DFT (PBE) predicts that Li2InFeS4 (space group F222, #22) has a mean atomic volume of 17.9 Å³ per atom.

DFT (PBEsol) gives rhombohedral LaAlO3 an average ε∞ of 4.755, a direction-averaged n(0) of 2.180 and an optical birefringence (extraordinary minus ordinary) of -0.018. Measurements on it find an electronic permittivity of 4.51 (perovskite, single crystal, FTIR reflectivity with factorized TO-LO fit) and a refractive index of 2 (single crystal, at 611 nm).

DFT (r2SCAN) predicts that InNa3Se2 (space group Pmmm, #47) (at p = 2 GPa) (remark: doubtful: the k-mesh, or the interpolation on it, may be too coarse) has a mean atomic volume of 28.8 Å³ per atom.

DFT (PBEsol) predicts that AgAu3Se2 (space group R-3m, #166) has a mean density of states in a window of roughly ±0.2 eV centred on EF of 0.433 states/eV per atom.

DFT (PBE) gives cubic perovskite YAlO3 a calculated band gap of 2.93 eV.

DFT (PBEsol) predicts that Ta2W2Mo (space group Fmm2, #42) (-2.4% strain applied along the [001] axis) has a first-shell Ta bond distance (max.) of 3.261 angstrom and a mean transverse normal strain of 0.826 %.

SevenNet-l3i5 (machine-learned potential) gives HfSi2C3 (space group P3m1, #156) a C11 of 291.8 GPa, a C12 of 116.4 GPa, a C13 of 64.32 GPa, a C33 of 269.3 GPa and a C44 of -40.91 GPa.

DFT (PBEsol) predicts that In3GaNAs3 (space group Pmm2, #25) (remark: without LO-TO splitting) has a top zone-centre optical mode of 397 1/cm.

WC gives MgAlSi (space group P4/nmm, #129) a lowest optical phonon frequency at Γ (imaginary shown as negative) of 135.0 1/cm.

DFT (PBEsol) gives TiHfO4 (space group Cmmm, #65) (+1.6% (001) biaxial strain) an effective mass of electrons of 0.96 m₀.

DFT (PBEsol) predicts that La4CuAlO8 (space group C2/m, #12) (+1.2% (010) biaxial strain) has a unit-cell parameter a of 12.64 angstrom, a lattice constant b of 5.289 angstrom, a cell length c of 5.669 angstrom, a density of 6.784 g/cc, an avg. NN distance rNN of 2.098 angstrom and a shortest center-to-vertex distance in the Al coordination polyhedron of 1.833 angstrom.

DFT (PBEsol) predicts that TiCrC2 (space group R-3m, #166) (+0.8% (11-20) biaxial strain) has a calculated band gap of 0.00 eV.

DFT (PBEsol) gives TiIn3O6 (space group R3) (+2.4% uniaxial strain along [11-20]) a mean density of states in a window of roughly ±0.2 eV centred on EF of 0.318 states/eV per atom, an electron spin polarization in an energy window around EF of 34.18 %, a maximum local spin moment of 0.213 μ_B, a strain energy per atom of 3.665 meV/atom and an axial stress under uniaxial loading (tensile positive) of 4.026 GPa.

DFT (PBEsol) gives LiScO2 (space group P41212) a calculated band gap of 4.26 eV.

DFT (r2SCAN) predicts that SnGeS3Se (space group Ima2, #46) (+1.5% (001) biaxial strain) has a calculated band gap of 0.30 eV.

PBE+D3(BJ) predicts that Cu2SnP2Cl2 (space group Fmm2, #42) (-1.2% strain applied along the [001] axis) has a mean atomic volume of 20.4 Å³ per atom.